DFT results

Pt2CoCu9 (P4/mmm) | EAM (force field) (remark: without LO-TO splitting) | maximum zone-center phonon frequency (no LO-TO splitting): 285 cm⁻¹
xenotime yttrium(III) phosphate | r2SCAN (remark: without LO-TO splitting) | maximum zone-center phonon frequency (no LO-TO splitting): 1058 cm⁻¹; vs observed: highest zone-centre phonon = 1056 cm⁻¹ (295 K, micro-Raman)